{"compound": "rock-salt CaTe", "space_group": "Fm-3m", "method": "PBEsol", "bulk modulus [GPa]": 41, "measured": "bulk modulus 41.8 GPa (rocksalt)"}
{"compound": "SnN₃", "space_group": "R-3m, No. 166", "method": "PET-OMAD-S (machine-learned potential)", "bulk modulus [GPa]": 99}
{"compound": "brucite-type H₂CdO₂", "system": "under biaxial strain of +2% in the (0001) plane", "method": "PBE+D3(BJ)", "bulk modulus [GPa]": 44, "measured": "unstrained H2CdO2 (P-3m1): bulk modulus 37.6 GPa (powder, 300 K, X-ray diffraction in a diamond anvil cell)"}
{"compound": "TiTaIr2", "space_group": "P4/mmm", "method": "PET-OMat-S (machine-learned potential)", "bulk modulus [GPa]": 241}
{"compound": "NiAgCu₂", "space_group": "P4/mmm, No. 123", "method": "r²SCAN", "bulk modulus [GPa]": 157}
{"compound": "GaAlN2", "space_group": "R-3m", "method": "PBEsol", "bulk modulus [GPa]": 249}
{"compound": "stishovite (SiO2)", "space_group": "P42/mnm", "method": "PBEsol", "bulk modulus [GPa]": 295, "measured": "bulk modulus 306 GPa (stishovite, 300 K)"}
{"compound": "TiTaAl₂", "space_group": "P4/mmm, No. 123", "method": "PBEsol", "bulk modulus [GPa]": 142}
{"compound": "wurtzite SiC", "system": "under biaxial strain of +2% in the (0001) plane", "method": "PBEsol", "bulk modulus [GPa]": 193, "measured": "unstrained SiC (phase not stated): bulk modulus 220 GPa (approximate)"}
{"compound": "TiCu₂Al", "space_group": "Fm-3m, No. 225", "method": "PET-OMAD-S (machine-learned potential)", "bulk modulus [GPa]": 132}
{"compound": "TiRu₃Al₂", "space_group": "P-3m1, No. 164", "method": "MACE-MPA-0 (machine-learned potential)", "bulk modulus [GPa]": 206}
{"compound": "ScInAlN₃", "space_group": "P3m1, No. 156", "method": "PET-OMAD-S (machine-learned potential)", "bulk modulus [GPa]": 209}
{"compound": "CSi3", "space_group": "R3m", "method": "PBEsol", "bulk modulus [GPa]": 109}
{"compound": "rock-salt YSe", "method": "PBEsol", "bulk modulus [GPa]": 88, "measured": "bulk modulus 82 GPa"}
{"compound": "Y₃ScNi₄Bi₄", "space_group": "P-43m, No. 215", "method": "PET-OMAD-S (machine-learned potential)", "bulk modulus [GPa]": 86}
{"compound": "HfPtSi", "space_group": "F-43m, No. 216", "method": "rSCAN", "bulk modulus [GPa]": 176}
{"compound": "InBN₂", "space_group": "P-4m2, No. 115", "system": "under biaxial strain of +0.5% in the (001) plane", "method": "PBEsol", "bulk modulus [GPa]": 215}
{"compound": "L12 ScIn₃", "method": "PBEsol", "bulk modulus [GPa]": 66}
{"compound": "D022 TiAl3", "space_group": "I4/mmm", "system": "at 3 GPa", "method": "PBEsol", "bulk modulus [GPa]": 124, "measured": "TiAl3 (I4/mmm) at ambient pressure: bulk modulus 97 GPa (ultrasonic pulse echo)"}
{"compound": "Ba4S3O", "space_group": "Pm-3m", "method": "PET-OMAD-S (machine-learned potential)", "bulk modulus [GPa]": 49}
{"compound": "L10 NiCu", "method": "PET-OMAD-S (machine-learned potential)", "bulk modulus [GPa]": 190}
{"compound": "Cu₂RhPt", "space_group": "I4/mmm, No. 139", "method": "r²SCAN", "bulk modulus [GPa]": 213}
{"compound": "body-centered cubic Ba", "system": "at p = 6 GPa", "method": "PBEsol", "bulk modulus [GPa]": 22, "measured": "Ba (bcc, Im-3m) at ambient pressure: bulk modulus 10.3 GPa"}
{"compound": "rock-salt KF", "method": "PBEsol", "bulk modulus [GPa]": 34, "measured": "bulk modulus 31.8 GPa (cubic, single crystal, 295 K, derived from single-crystal elastic constants)"}
{"compound": "MgHgSe₂", "space_group": "P-4m2, No. 115", "method": "LDA", "bulk modulus [GPa]": 54}
{"compound": "YTiGa", "space_group": "P4/nmm, No. 129", "method": "PBEsol", "bulk modulus [GPa]": 80}
{"compound": "HfMoWC₂", "space_group": "R3m, No. 160", "method": "MACE-MPA-0 (machine-learned potential)", "bulk modulus [GPa]": 269}
{"compound": "ZrPtGe", "space_group": "F-43m, No. 216", "method": "PBEsol", "bulk modulus [GPa]": 159}
{"compound": "NbGa₃", "space_group": "I4/mmm, No. 139", "method": "PBEsol", "bulk modulus [GPa]": 139}
{"compound": "zinc-blende HgSe", "method": "PBEsol", "bulk modulus [GPa]": 52, "measured": "bulk modulus 50 GPa (zincblende)"}
{"compound": "half-Heusler ZrNiGe", "space_group": "F-43m", "method": "PBE", "bulk modulus [GPa]": 138}
{"compound": "TaTiMo₂", "space_group": "P2/m, No. 10", "method": "PBEsol", "bulk modulus [GPa]": 214}